Crystal	Space group	System	Functional	Theoretical electronic band gap [eV]	expt.
RuGaO4	#18	-	HSE06	1.54	-
Fe2NiSiO6	#2	-	r2SCAN+U	2.20	-
Hf2CaSrO6	#26	-	HSE06	6.01	-
RhAg2SiSe5	#2	-	HSE06+D3	0.92	-
MgLiCsH4	#160	-	r2SCAN	2.66	-
GdAG	#164	-	HSE06	4.98	Gd3Al5O12 (garnet, Ia-3d): optical gap = 5.87 eV (UV/vis absorption)
NaScMoO5	Pna21	no spin	r2SCAN	3.20	-
SrMnO2(SO4)	P21	-	r2SCAN+U	1.35	-
copper aluminum telluride	#122	-	HSE06	2.20	band gap = 2.06 eV
La3Sc2AlO9	P21/c	-	HSE06	6.06	-
AlRe3	#223	-	PBEsol	0.00	-
MgZnBeO3	P1	-	r2SCAN	3.67	-
LiC3F18P	#146	-	r2SCAN+rVV10	8.61	-
W3S7	#185	-	r2SCAN+rVV10	1.62	-
BaHf(BO3)2	R-3c	-	DD-r2SCANH with spin-orbit coupling	8.41	-
BiI2F	P-3m1	-	HSE06	1.78	-
AuRuScLu	#129	-	PBEsol	0.00	-
RhScB	#55	-	r2SCAN	0.00	-
RuSr2IO6	#31	-	r2SCAN	1.35	-
tin monoselenide	#87	-	G0W0 with spin-orbit coupling	1.54	SnSe (Pnma): band gap = 0.88 eV (polycrystal, 95% dense, UV-Vis-NIR reflectance)
Ti3CO3	C2/m	-	r2SCAN+rVV10	0.00	-
Sn3InZnCs3	#11	-	HSE06	0.70	-
ThCaSrTe4	#10	-	HSE06	2.04	-
PdFe3Ba2As4	#72	-	r2SCAN	0.00	-
MoH2F8	#1	-	HSE06	5.40	-
IrLaS3	#62	-	HSE06 with spin-orbit coupling	1.46	-
RuSF2	#12	-	r2SCAN+rVV10	1.47	-
double perovskite Cs2AgInBr6	Fm-3m	-	HSEsol	1.24	optical gap = 2.36 eV (powder, diffuse reflectance)
Ag4BaO3	#57	-	r2SCAN+rVV10	0.97	-
AlMg3Li3P4	#216	-	r2SCANh	2.45	-
Li4Y3InF16	P-4	-	HSE06	8.25	-
VTi3Mg4N8	#194	-	r2SCAN	0.00	-